DFT results

At the HSE06 level, Sc2SiTe (space group #160) (remark: without LO-TO splitting) shows a highest optical phonon frequency at Γ of 317 cm^-1.
At the MACE-MPA-0 (machine-learned potential) level, AuPtAg10 (space group #69) ((100) plane strained biaxially by +1.5%) (remark: without LO-TO splitting) shows a highest optical phonon frequency at Γ of 150 cm^-1.
At the rVV10 level, Bi2S3 (space group #166) (remark: without LO-TO splitting) shows a highest optical phonon frequency at Γ of 254 cm^-1.
According to r2SCAN+D3(BJ), AgMgCl3 (space group #148) (remark: without LO-TO splitting) has a highest optical phonon frequency at Γ of 299 cm^-1.
According to PBEsol, Mg2Cd4ZnTe7 (space group R3m) (remark: without LO-TO splitting) has a highest optical phonon frequency at Γ of 275 cm^-1.
According to PBEsol, CaBaS2O8 (space group #148) (remark: without LO-TO splitting) has a highest optical phonon frequency at Γ of 1145 cm^-1.
At the SevenNet-0 (machine-learned potential) level, AuNiHf2 (space group #99) (remark: without LO-TO splitting) shows a highest optical phonon frequency at Γ of 141 cm^-1.
At the rVV10 level, AlHgSBr (space group #156) (remark: without LO-TO splitting) shows a highest optical phonon frequency at Γ of 485 cm^-1.
At the HSE06 level, SiC (space group #12) (ε_[100] = -1.2%, uniaxial) (remark: without LO-TO splitting) shows a highest optical phonon frequency at Γ of 995 cm^-1. Measurements on unstrained SiC (3-layer polytype, F-43m) find a highest zone-centre phonon of 795 cm⁻¹ (Raman).
At the PBEsol level, LaCsSTe (space group #160) (remark: without LO-TO splitting) shows a highest optical phonon frequency at Γ of 198 cm^-1.
According to BEEF-vdW, InCuTe2 (space group #122) ((110) plane strained biaxially by -1.5%) (remark: without LO-TO splitting) has a highest optical phonon frequency at Γ of 161 cm^-1.
At the PBEsol level, W3Mo (space group Cmmm) (on the lattice of W3Cr) (remark: without LO-TO splitting) shows a highest optical phonon frequency at Γ of 284 cm^-1.
At the r2SCAN+D3(BJ)-ATM level, Cs2O8IBr (space group #119) (+1.5% biaxial strain parallel to (001), zero out-of-plane strain) (remark: without LO-TO splitting) shows a highest optical phonon frequency at Γ of 890 cm^-1.
According to r²SCAN, Al6As5Sb (space group #156) ((0001) plane strained biaxially by +3%) (remark: without LO-TO splitting) has a highest optical phonon frequency at Γ of 378 cm^-1.
According to r²SCAN, PbZnAs2 (space group #160) (remark: without LO-TO splitting) has a highest optical phonon frequency at Γ of 221 cm^-1.
According to PBEsol, ScGd3O (space group #221) (+2.4% biaxial strain parallel to (001), zero out-of-plane strain) (remark: not the ground state; without LO-TO splitting) has a highest optical phonon frequency at Γ of 301 cm^-1.
At the rev-vdW-DF2 level, IrLi2Sb (space group #216) (remark: without LO-TO splitting) shows a highest optical phonon frequency at Γ of 385 cm^-1.
At the HSE06+D3(BJ) level, NS2O (space group #2) (remark: without LO-TO splitting) shows a highest optical phonon frequency at Γ of 1252 cm^-1.
At the PBEsol level, Zn4MgTe5 (space group #119) (remark: without LO-TO splitting) shows a highest optical phonon frequency at Γ of 294 cm^-1.
At the r²SCAN level, NaVCl6 (space group R-3) (remark: without LO-TO splitting) shows a highest optical phonon frequency at Γ of 345 cm^-1.
According to HSE06, YMg5 (space group #65) (remark: without LO-TO splitting) has a highest optical phonon frequency at Γ of 236 cm^-1.
According to HSE06, TiW2SiC4 (space group #156) (remark: without LO-TO splitting) has a highest optical phonon frequency at Γ of 762 cm^-1.
At the PBEsol level, Al2Cu3La (space group #191) (remark: without LO-TO splitting) shows a highest optical phonon frequency at Γ of 319 cm^-1.
At the MACE-MPA-0 (machine-learned potential) level, GaSc2P (space group #63) (+1% biaxial strain parallel to (001), zero out-of-plane strain) (remark: without LO-TO splitting) shows a highest optical phonon frequency at Γ of 341 cm^-1.
At the rVV10 level, Rn (space group #194) (at a pressure of 3 GPa) (remark: without LO-TO splitting) shows a highest optical phonon frequency at Γ of 74 cm^-1.
According to PET-OMAD-S (machine-learned potential), Ti4CAs2N (space group #164) (remark: without LO-TO splitting) has a highest optical phonon frequency at Γ of 600 cm^-1.
According to r²SCAN, Co2C (space group #58) (ε_[100] = -2.4%, uniaxial) (remark: without LO-TO splitting) has a highest optical phonon frequency at Γ of 703 cm^-1.
At the PBEsol level, Mn2FeZn (space group P4/mmm) (remark: without LO-TO splitting) shows a highest optical phonon frequency at Γ of 329 cm^-1.
According to SevenNet-l3i5 (machine-learned potential), AlAgRbF6 (space group #5) (remark: doubtful; without LO-TO splitting) has a highest optical phonon frequency at Γ of 513 cm^-1.
According to PBEsol, SrBaAsI (space group #160) ((11-20) plane strained biaxially by -0.8%) (remark: without LO-TO splitting) has a highest optical phonon frequency at Γ of 148 cm^-1.
According to r²SCAN, Ga2ZnSe4 (space group #111) (remark: without LO-TO splitting) has a highest optical phonon frequency at Γ of 271 cm^-1. Experimentally, Ga2ZnSe4 (alloy, I-42m) has a highest zone-centre phonon of 265.3 cm⁻¹ (Raman).
At the r2SCAN+D3(BJ) level, Sn2GeS3Se3 (space group #156) (remark: without LO-TO splitting) shows a highest optical phonon frequency at Γ of 344 cm^-1.